At the PET-OMat-S (machine-learned potential) level, MoSi2-type Ti<sub>2</sub>Pd in I4/mmm, no. 139 shows a mean atomic volume of 16 A^3/atom. In the lab, Ti2Pd (I4/mmm) shows a volume of 16.00 Å³/atom (diffraction).
At the r2SCAN level, La<sub>3</sub>Pd<sub>4</sub>Ga<sub>4</sub> in Immm, no. 71 shows a formation enthalpy of -0.9 eV per atom.
At the HSE06+D3 level, TiPt2S6 in R-3 (at 6 GPa) shows an electron effective mass of 0.84 m_0.
According to r2SCAN, MnSi<sub>6</sub> in Cmcm, no. 63 has a density of states within about 0.4 eV of the Fermi energy of 0.351 states/eV per atom.
According to HSE06, InAl<sub>2</sub>P<sub>2</sub>As in Imm2, no. 44 has a mean atomic volume of 23 A^3/atom.
At the PET-MAD-S 1.6 (machine-learned potential) level, ZnSiCl<sub>6</sub> in R-3, no. 148 shows a Hill-averaged shear modulus G<sub>H</sub> of 25.31 GPa, a VRH Young's modulus of 63.15 GPa, an elastic constant C<sub>11</sub> of 68.01 GPa, an elastic constant C<sub>12</sub> of 18.91 GPa, an elastic constant C<sub>13</sub> of 27.04 GPa and an elastic constant C<sub>33</sub> of 103.1 GPa.
According to PBEsol, Ag<sub>5</sub>Cu<sub>4</sub>Ge<sub>2</sub>Sb in P3m1, no. 156 (cell parameters taken from Ni<sub>5</sub>Cu<sub>4</sub>Ge<sub>2</sub>Sb) has a density of states within about 0.4 eV of the Fermi energy of 0.241 states/eV per atom.
At the PBEsol level, Hf<sub>2</sub>Ti<sub>2</sub>IrCu in P4/mmm, no. 123 (-2.4% (001) biaxial strain) shows a mean atomic volume of 16 A^3/atom.